Task: estimate the HSE06 result for Ti2TaNbBi2 (P21/m) (2 + 2 superlattice).
Answer: formation energy 0.0 eV atom⁻¹

Task: estimate the HSE06 result for GaTiZrC (Pm) (2 + 2 superlattice) (remark: doubtful: it includes the strain energy of another functional's geometry).
Answer: formation energy -0.8 eV atom⁻¹

Task: estimate the TPSS result for Al2Ni4Ir2C (P4/mmm) (remark: doubtful: it includes the strain energy of another functional's geometry).
Answer: formation energy -0.4 eV atom⁻¹

Q: What does PET-MAD-S 1.6 (machine-learned potential) give for ZrTaSiGe3 (Pmm2) (2 + 2 superlattice)?
A: The formation energy is -0.2 eV atom⁻¹.

Task: estimate the LDA result for RuPdBaGe2 (I-4m2).
Answer: formation energy -0.6 eV atom⁻¹

Q: What does PET-OMAD-S (machine-learned potential) give for ZnPd4Sr2Ge3 (P-4m2)?
A: The formation energy is -0.7 eV atom⁻¹.

Q: What does PBEsol give for NbPt3 (I4/mmm)?
A: The formation energy is -0.7 eV atom⁻¹.

Task: estimate the PBEsol result for ε1-copper germanide (Pmmn).
Answer: formation energy 0.0 eV atom⁻¹

Task: estimate the vdW-DF2 result for Ti2ZrHfTe8 (P21/m) (2 + 2 superlattice) (remark: doubtful: it includes the strain energy of another functional's geometry).
Answer: formation energy -0.7 eV atom⁻¹

Q: What does r2SCAN give for TaLuN2 (P63/mmc)?
A: The formation energy is -1.7 eV atom⁻¹.

Task: estimate the LDA result for Nb2LuYO8 (C2) (1 + 1 superlattice) (remark: doubtful: it includes the strain energy of another functional's geometry).
Answer: formation energy -3.6 eV atom⁻¹

Task: estimate the PET-OMat-S (machine-learned potential) result for NiCuCo2Mo4 (Pmm2) (1 + 1 superlattice).
Answer: formation energy 0.1 eV atom⁻¹

Task: estimate the PBEsol+D3 result for HgCd2Se2Te (Imm2).
Answer: formation energy -0.3 eV atom⁻¹

Q: What does r²SCAN-L give for CrP (P63/mmc)?
A: The formation energy is -0.4 eV atom⁻¹.
Experimentally, CrP (Pnma) has a formation enthalpy of -106.7 kJ/mol (298 K, relative to red phosphorus).

Q: What does r2SCAN give for TiNiPt2AlGa (Pmm2) (2 + 2 superlattice)?
A: The formation energy is -0.7 eV atom⁻¹.

Task: estimate the r2SCAN result for VSn (P6/mmm).
Answer: formation energy -0.1 eV atom⁻¹

Task: estimate the WC result for Mo6Nb4TiTa (Cmmm) (1 + 1 superlattice) (remark: doubtful: it includes the strain energy of another functional's geometry).
Answer: formation energy -0.1 eV atom⁻¹

Task: estimate the r2SCAN result for SnHfZn2O6 (R3) (2 + 2 superlattice).
Answer: formation energy -2.4 eV atom⁻¹

Q: What does PBEsol give for Mg3Pt (Pm-3m)?
A: The formation energy is -0.5 eV atom⁻¹.
Measurements on Mg3Pt (P63cm) find a formation enthalpy of -215.6 kJ/mol (powder, 298 K, solution calorimetry).

Q: What does HSE06 give for Ga2AuRe (Pmma) (remark: doubtful: it includes the strain energy of another functional's geometry)?
A: The formation energy is 0.1 eV atom⁻¹.

Task: estimate the LDA result for TaTi3 (Pmmn) (remark: doubtful: it includes the strain energy of another functional's geometry).
Answer: formation energy 0.1 eV atom⁻¹

Task: estimate the MACE-MPA-0 (machine-learned potential) result for V2Co2Se3S3 (Pm) (1 + 1 superlattice).
Answer: formation energy -0.6 eV atom⁻¹

Q: What does r²SCAN+SOC give for Ir2NbTiSiGe (P3m1) (1 + 1 superlattice) (remark: doubtful: the cells may differ in a second way, such as a distortion that only some of them made, so their differences needn't come from the stated change)?
A: The formation energy is -0.8 eV atom⁻¹.

Q: What does PET-OMAD-S (machine-learned potential) give for MgYCuAs2 (P3m1)?
A: The formation energy is -0.8 eV atom⁻¹.